Calculated properties

cubic barium metastannate in Pm-3m, no. 221, started as P4mm by MACE-MPA-0+D3(BJ) (machine-learned potential) → cell volume per atom 14 Å^3/atom; vs measured: volume 13.87 Å³/atom (diffraction)
trigonal Ga5AlP6 in P3m1, no. 156, +1% uniaxial strain along [1-100] by HSE06@PBE → calculated energy band gap 2.0 eV
MgO in Fm-3m by LDA → cell volume per atom 9 Å^3/atom; vs measured: volume 9.34 Å³/atom (diffraction)
hexagonal CrVSe2Te2 in P-6m2, no. 187, +3% biaxial strain in the (0001) plane by rev-vdW-DF2 → cell parameter a 3.462 angstrom, lattice constant c 12.92 angstrom, mass per unit volume 6.391 g/cm3, nearest-neighbor distance averaged over all atoms 2.593 angstrom, shortest Se nearest-neighbour distance 2.508 angstrom, maximum first-shell bond length around selenium 2.508 angstrom
monoclinic ordered Hf0.5Zr0.5O2 in Pc, no. 7, -1.6% biaxial strain in the (001) plane by r²SCAN → cell volume per atom 11 Å^3/atom
monoclinic Au9InSn2 in P2, no. 3, +2.4% biaxial strain in the (001) plane by WC → calculated energy band gap 0.0 eV
monoclinic Fe3NiBi8O16 in C2, no. 5 by PBE+U → cell parameter a 12.16 angstrom, unit-cell edge length b 12.16 angstrom, lattice constant c 6.322 angstrom, interaxial angle β in the conventional cell 95.00 deg
NiAuSi4 in P4/mmm, at 4.5 GPa by r²SCAN (remark: doubtful) → electronic density of states near the Fermi level (within about 0.2 eV) 0.339 states/eV per atom
cubic hafnium(IV) silicate in F-43m, no. 216, -1% biaxial strain in the (001) plane by GW (G0W0@LDA) → calculated energy band gap 7.3 eV; vs measured: unstrained HfSiO4 (amorphous): band gap 6.0 eV
orthorhombic Cs2PbTe3 in Cmcm, no. 63 by PBEsol → cell volume per atom 44 Å^3/atom
monoclinic ordered GeS0.2Se0.2Te0.6 in Cm, no. 8, +3% uniaxial strain along [010], other dimensions held by PBE → average electron effective mass 0.24 m_e
cubic perovskite lanthanum aluminium oxide by PBEsol → cell volume per atom 11 Å^3/atom; vs measured: volume 11.11 Å³/atom (diffraction)
tetragonal Fe4Co3Ni in P4/mmm, no. 123, +1% uniaxial strain along [110] by WC → net magnetic moment μ 2.1 μB per atom
orthorhombic hafnium disilicide in Fddd, no. 70 by AM05 → bulk modulus B 152 GPa
trigonal PbAs2O6 in P-31m, no. 162, at 2.5 GPa by PET-OMat-S (machine-learned potential) → cell volume per atom 13 Å^3/atom
Au in Fm-3m, at 6 GPa by PW91 → cell volume per atom 18 Å^3/atom; vs measured: Au (Fm-3m) at ambient pressure: volume 16.96 Å³/atom (diffraction)